DFT results

hexagonal CdZnHf4N3 (space group P6_3mc, #186) was studied in DFT-r2SCAN, where its mean atomic volume equals 14 Å³ per atom.
monoclinic Mg7Ga8SnSe12S8 (space group Pc, #7) was studied in HSE06+D3, where its mean atomic volume equals 22 Å³ per atom.
Within DFT-r2SCAN, orthorhombic Au5Ir3Te6 (space group Cmcm, #63) is found to have a mean atomic volume of 24 Å³ per atom.
BaCe2Ir5 (space group R-3m) was studied in DFT-r2SCAN, where its mean atomic volume equals 26 Å³ per atom.
Within r2SCAN+rVV10, orthorhombic perovskite barium plutonate is found to have a mean atomic volume of 17 Å³ per atom. In experiments on it, the volume is 16.84 Å³/atom (diffraction).
Within DFT-r2SCAN, trigonal NiAu2Sn6 (space group P-3m1, #164) is found to have a mean atomic volume of 24 Å³ per atom.
hexagonal HfRhAs (space group P6_3mc, #186) was studied in DFT-r2SCAN, where its mean atomic volume equals 18 Å³ per atom.
Cr3Nb9S16 (space group P-3m1) was studied in DFT-r2SCAN, where its mean atomic volume equals 18 Å³ per atom.